| Compound | Space group | Case | Method | Result | experimental value |
|---|---|---|---|---|---|
| BeCd2ZnS4 | R3m | - | MGGAC | calculated minimum direct energy gap 2.543 eV | - |
| rhombohedral Al3InP2As2 | R3m, #160 | - | r2SCAN0 | calculated minimum direct energy gap 3.537 eV | - |
| monoclinic Sr2CP2BrI | Cm, #8 | - | HSE06 | calculated minimum direct energy gap 2.274 eV | - |
| cubic AgScRb2Cl6 | Fm-3m, #225 | - | rSCAN | calculated minimum direct energy gap 3.550 eV | - |
| Na3In2GaO6 | P-31m | -2% uniaxial strain along [0001] | optB88-vdW | calculated minimum direct energy gap 2.423 eV | - |
| tetragonal SNF | P-421c, #114 | external pressure of 1 GPa | HSE06+D3(BJ) | calculated minimum direct energy gap 5.225 eV | - |
| triclinic Zn6S2TeSe3 | P1, #1 | ε = +1.5% along [001], all other strain components zero | DD-RSH-CAM | calculated minimum direct energy gap 2.865 eV | - |
| cubic magnesium fluorotitanate | Fm-3m, #225 | lattice parameters set to MgZrF6 values | HISS | calculated minimum direct energy gap 7.606 eV | - |
| monoclinic Al3GaN4 | C2/m, #12 | external pressure of 4 GPa | HSE06 | calculated minimum direct energy gap 5.047 eV | Al0.75Ga0.25N (alloy, wurtzite, P63mc): band gap 5.25 eV (film, 300 K, deep-UV photoluminescence) |
| orthorhombic GeSi5 | Imm2, #44 | external pressure of 6 GPa | HSE06 | calculated minimum direct energy gap 1.580 eV | - |
| alpha-quartz germanium(IV) oxide | - | - | GW (G₀W₀@r2SCAN) | calculated minimum direct energy gap 6.576 eV | band gap 6.6 eV (hexagonal, quartz type) |
| BeZnTe2 | I-42d | - | HSE06 | calculated minimum direct energy gap 2.874 eV; mh* (harmonic average over directions) 0.270 m_e | - |
| Au2InGaSe2Te2 | C2 | - | BLYP+U | calculated minimum direct energy gap 0.186 eV | - |
| layered hexagonal MoMgN2 | - | [0001], [11-20] shear strain component = +4.5% | HSE06 | calculated minimum direct energy gap 2.380 eV | - |
| tetragonal BSi2P | I-42d, #122 | external pressure of 4 GPa | HSE06 | calculated minimum direct energy gap 0.875 eV | - |
| tetragonal AlAgSiSe4 | I-4, #82 | - | r²SCAN | calculated minimum direct energy gap 2.715 eV | - |